DFT results

r²SCAN predicts that Be₂Cd₃SSe₄ (space group I4̄m2) (-3% biaxial strain in the (001) plane) has a strain-induced change in total energy of 10.65 meV/atom and an average in-plane stress (tensile positive) of -2.432 GPa. r²SCAN predicts that CdPb₃S₃Se (space group R3m) (on the lattice of MgPb3S3Se) has an electron effective mass of 0.27 mₑ. GW (G0W0@r²SCAN) gives Sr₂ScNbO₆ (space group I4/m) a computed band gap of 4.79 eV. RS-DDH predicts that CH4N2O (space group P4/nmm) has a computed E_g (direct) of 8.329 eV. r²SCAN gives a nanosheet of WMoS₃Se (-2% uniaxial strain in its plane, at right angles to a shortest lattice vector) a lowest optical-branch frequency at the BZ center (negative for an imaginary mode) of 130.4 cm⁻¹. SCAN0 predicts that CaAl2Te4 (space group P-42m) has a computed band gap of 2.80 eV. optPBE-vdW predicts that FeNiCu₂ (space group P4mm) has an enthalpy of formation of 0.03 eV atom⁻¹. HISS predicts that CrNb₂CN₂ (space group I4/mmm) has a computed band gap of 0.00 eV. Experimentally, Cd0.75Hg0.25Te (alloy, F-43m) has an optical gap of 1.03 eV (film, electrodeposited, annealed at 300 C, optical absorption). PBEsol predicts that Cd3HgTe4 (space group R3m) (remark: doubtful: the gap is so narrow that the bands may be crossed or inverted) has a computed band gap of 0.12 eV. r²SCAN gives PbCd₂SeTe₂ (space group I4/mmm) (on the lattice of PbGe2SeTe2) a mean nearest-neighbour distance of 2.964 Å and an average Cd-site bond length (6 nearest neighbors) of 3.018 Å. In the lab, VPt3 (phase not stated) shows an ordered moment of 1 μB (for V, 1.7 K, atomically ordered). PBEsol predicts that D022 VPt₃ (space group I4/mmm) has a c12 of 236.2 GPa, a c13 of 219.4 GPa, a c33 of 382.9 GPa, a c44 of 157.4 GPa, a highest spin magnetic moment among all atomic sites of 0.507 μ_B and a Poisson's ratio from the Hill-averaged bulk and shear moduli of 0.306. HSE06 gives Na₂SnMoN₄ (space group I4̄) a volumetric mass density of 4.253 g/cc, a mean nearest-neighbour distance of 2.024 Å, an a of 5.307 Å, a c of 8.779 Å and an average Sn-site bond length (4 nearest neighbors) of 2.035 Å. MN15-L gives 1T-SiTe₂ (+2.4% uniaxial strain along [1-100]) a density of states within about 0.2 eV of the Fermi energy of 0.339 states/eV per atom and a mean Fermi speed of 4.580 10⁵ m/s. rigid-ion Morse (force field) gives MgGeO₃ (space group R32) a VRH shear modulus G of 96.58 GPa, a Young's modulus (Voigt–Reuss–Hill average) of 249.1 GPa, a c11 of 326.7 GPa, a c12 of 139.3 GPa, a c13 of 110.9 GPa and a c33 of 401.6 GPa. PET-OMat-S (machine-learned potential) predicts that Mg4Sb2N (space group I4/mmm) has an atomic volume of 19.8 A^3/atom. PBEsol gives MnP-type RuP an atomic volume of 13.2 A^3/atom. In experiments on TiAg (P4/mmm), the volume is 17.17 Å³/atom (diffraction). PET-OMat-S (machine-learned potential) predicts that TiAg (space group P4/mmm) has an atomic volume of 17.2 A^3/atom. r²SCAN gives Rb₂N₂F (space group C2/m) a density of states within about 0.2 eV of the Fermi energy of 0.484 states/eV per atom. r²SCAN-L gives Fe₃Pt₂PdNi₆ (space group Pmm2) (at 2.5 GPa) a net magnetization of 1.18 Bohr magnetons per atom. PBEsol predicts that Cs₂PtTeO₆ (space group P3̄m1) has a lowest optical-branch frequency at the BZ center (negative for an imaginary mode) of 26.66 cm⁻¹, an ε_∞ (isotropic average) of 3.660, a n_∞ (orientational average) of 1.913 and a birefringence (n_e − n_o) of 0.589. LDA predicts that 6R-TaS₂ (+3.6% shear strain between [11-20] and [0001]) has a density of states within about 0.2 eV of the Fermi energy of 0.595 states/eV per atom. HSE06 gives Zr₂Ti₂Fe₂As₃ (space group Imm2) a net magnetization of 0.59 Bohr magnetons per atom. PBEsol+DMFT predicts that Ti₂ZrMoS₈ (space group P2/m) (on the lattice of Ti2ZrMoSe8) has a max. long-lived d moment (PM state) of 1.338 μ_B, a largest instantaneous d-shell magnetic moment of 2.161 μ_B and a m*/m_band of 2.144. r²SCAN+D3(BJ) gives V4Se7S (space group P3m1) (spins alternating (0001) planes) an atomic volume of 19.9 A^3/atom. HSE06+D3(BJ) gives Sn₆H₁₆O₄P₂ (space group P1̄) a computed band gap of 2.96 eV. r²SCAN predicts that MgRh₄CoGa₂ (space group P4/mmm) has an atomic volume of 13.5 A^3/atom. HSE06 gives Rb₂Na₂AuBr₂Cl (space group P2/m) a computed band gap of 2.94 eV. PET-OMat-S (machine-learned potential) predicts that Ag₅Zn₄ (space group I4/mmm) has an enthalpy of formation of -0.01 eV atom⁻¹. rev-vdW-DF2 predicts that HfPt2Se6 (space group C2/m) has a median of the energy distribution of optical transitions of 2.392 eV and a hole conductivity effective mass (directional harmonic mean) of 0.572 mₑ. r²SCAN+D3(BJ) predicts that ScGaCl₆ (space group C2) (remark: doubtful) has an electron effective mass of 1.60 mₑ. HSE06 gives Cs₂NiTeO₆ (space group P3̄m1) (at 4 GPa) a computed band gap of 3.11 eV. PBEsol+DMFT gives Mo₂VSnSe₈ (space group P3m1) a max. long-lived d moment (PM state) of 0.868 μ_B, a largest instantaneous d-shell magnetic moment of 2.014 μ_B and a m*/m_band of 1.618.